First-principles data

YNiC2 (Amm2) / r2SCANh / formation energy per atom: -0.44 eV per atom
VCl3 (R-3) / PET-OMATPES (a learned potential that was trained on r2SCAN), at its own relaxed structure and not DFT's (remark: in space group P-1) / formation energy per atom: -1.61 eV per atom; vs measured: formation enthalpy = -580.7 kJ/mol, or -1.505 eV/atom (298 K)
Sr(OH)2 (Pnma) / LAK / a: 9.893 Å / b lattice parameter: 3.946 Å / unit cell dimension c: 6.098 Å
CdMoTeO6 (P-421m) / HSEsol / calculated direct gap E_g^dir: 4.52 eV; vs measured: band gap = 3.59 eV (tetragonal)
MnAl2O4 spinel / DFT (PBE) / c33: 253 GPa / c44: 92.6 GPa / c66: 92.6 GPa; vs measured: C44 = 124.9 GPa (single crystal, Brillouin scattering)
LaPd2As2 (I4/mmm) / rev-vdW-DF2 / volume per atom: 19.5 Å3/atom
Pd2TiIn (Fm-3m) / revPBE / formation energy per atom: -0.55 eV per atom
EuGa2Se4 (Fddd) / r2SCAN+D4 / local spin moment on Eu: 6.90 μB
cubic NaClO3 / HSE06 hybrid DFT / calculated direct gap E_g^dir: 7.66 eV
1T-HfTe2 (P-3m1) / r2SCAN0 / Debye characteristic temperature: 152 K
Ti2InC MAX phase / r2SCAN+rVV10 / effective isotropic shear modulus μ: 109 GPa / polycrystalline elastic modulus E: 260 GPa / polycrystalline Poisson's ratio ν: 0.195 / c11: 312 GPa / c12: 72.5 GPa / c13: 60.3 GPa
bcc Cr / r2SCAN meta-GGA / longitudinal sound speed: 6.38 km/s / v_T: 4.29 km/s / Debye characteristic temperature: 592 K; vs measured: longitudinal speed of sound = 6.622 km/s (bcc, polycrystal), transverse speed of sound = 4.03 km/s (polycrystal, 293 K), Debye temperature = 630 K (bcc)